DFT results

At the DD-PBE0 level, tetragonal GeS2 (space group I-42d) shows a theoretical smallest direct gap of 3.960 eV.

According to OFR2, PbLi₂GeS₄ (space group I4̄2m, no. 121) has a theoretical smallest direct gap of 2.446 eV.

According to r2SCAN, Li2Cd2PSb (space group R3m) has a theoretical smallest direct gap of 0.153 eV.

According to r2SCANh, wurtzite BeO (space group P6₃mc, no. 186) (shear strain of +1.8% between the [0001] and [11̄00] directions) has a theoretical smallest direct gap of 9.406 eV. Measurements on unstrained BeO (bromellite, P63mc) find a band gap of 10.2 eV.

At the HSE06 level, B1 YN ((001)-plane biaxial strain: +0.5%) shows a theoretical smallest direct gap of 1.542 eV, an energy relative to the unstrained cell of 0.840 meV/atom and a mean in-plane stress, positive in tension of 1.827 GPa. Experimentally, unstrained YN (Fm-3m) has a smallest direct gap of 1.45 eV (powder, optical absorption edge).

According to HSE06, 3R-InAgO₂ ((112̄0)-plane biaxial strain: -0.8%) has a theoretical smallest direct gap of 2.659 eV. As measured, unstrained InAgO2 (3-layer polytype, R-3m) has a smallest direct gap of 3.0 eV (powder, diffuse reflectance).

According to vdW-DF3-opt2, RbBrF2 (space group P63/mmc) (+1.5% shear strain between [0001] and [1-100]) has a theoretical smallest direct gap of 2.625 eV.

According to r2SCAN, CsMgTlF4 (space group I4mm) has a theoretical smallest direct gap of 4.877 eV.

According to DD-r2SCANH, ZnCdMg₂O₄ (space group R3m, no. 160) (under uniaxial strain of +3% in the [0001] direction) has a theoretical smallest direct gap of 3.681 eV.

At the r2SCAN level, GaTl₂AgF₆ (space group P3̄m1, no. 164) shows a theoretical smallest direct gap of 3.808 eV.

According to DD-r2SCANH, ZrPbO₃ (space group Ima2, no. 46) has a theoretical smallest direct gap of 4.013 eV.

According to rMS-RPBEl, AgLaOSe (space group P4/nmm, no. 129) has a theoretical smallest direct gap of 1.460 eV.

At the WC level, Pb₂SrBa₃S₈ (space group C2, no. 5) (cell parameters taken from Ba₃SrSn₂S₈) shows a theoretical smallest direct gap of 1.585 eV.

According to QSGW, cubic ZnO₂ ((110)-plane biaxial strain: -0.5%) has a theoretical smallest direct gap of 6.506 eV.

At the DD-RSH-CAM+SOC level, Ba₂OTe (space group P4/nmm, no. 129) shows a theoretical smallest direct gap of 2.957 eV. Measurements on it find a band gap of 2.93 eV (single crystal, optical absorption edge).

According to HSE06, RhTiLiGe (space group F4̄3m, no. 216) has a theoretical smallest direct gap of 2.281 eV.

At the GW (G0W0 from r2SCAN) level, Zn₄HgSe₂Te₃ (space group R3m, no. 160) shows a theoretical smallest direct gap of 0.666 eV.

At the PBEsol level, LaOF (space group P4/nmm, no. 129) (cell parameters taken from PrOF) shows a theoretical smallest direct gap of 2.184 eV.

At the HISS level, HfTi2S4Se2 (space group P-3m1) shows a theoretical smallest direct gap of 1.210 eV.

According to HSE06, zinc-blende ZnTe (shear strain of +3% between the [001] and [110] directions) has a theoretical smallest direct gap of 2.137 eV. Experiment gives unstrained ZnTe (F-43m) a band gap of 2.26 eV (bulk).

According to r2SCAN, LiScSTe (space group R3̄m, no. 166) has a theoretical smallest direct gap of 1.842 eV.

At the HSE06 level, Al₂GaScN₄ (space group Pmm2, no. 25) ((001)-plane biaxial strain: -1%) shows a theoretical smallest direct gap of 3.798 eV.

According to HSE06, WZnN₂ (space group P6₃mc, no. 186) (remark: doubtful) has a theoretical smallest direct gap of 1.892 eV.

According to HSE06, ZnCdMg₂Te₄ (space group Amm2, no. 38) has a theoretical smallest direct gap of 2.270 eV.

At the PBEsol level, YSF (space group Pnma) (-3% biaxial strain in the (001) plane) shows a theoretical smallest direct gap of 3.273 eV.

At the DD-RSH-CAM level, PtTiSi (space group F4̄3m, no. 216) ((110)-plane biaxial strain: +2%) shows a theoretical smallest direct gap of 2.201 eV.

At the AM05 level, AlCsSe₃ (space group Cc, no. 9) ((001)-plane biaxial strain: -0.8%) shows a theoretical smallest direct gap of 1.771 eV.

At the HSE06 level, InAl3As4 (space group R3m) shows a theoretical smallest direct gap of 1.801 eV.

At the LDA level, GaYO₂S (space group P4mm, no. 99) (cell parameters taken from YAlO₂S) shows a theoretical smallest direct gap of 2.329 eV.

According to RS-DDH, GeIBr₂ (space group C2/m, no. 12) (at p = 4 GPa) has a theoretical smallest direct gap of 3.611 eV.

At the HSE06+D3(BJ) level, TaSe₂H (space group R3m, no. 160) (cell parameters taken from TaS₂H) shows a theoretical smallest direct gap of 2.522 eV.

According to PBEsol+D3(BJ), C₆H₄ClNO₂ (space group P1, no. 1) (at p = 1 GPa) has a theoretical smallest direct gap of 3.190 eV.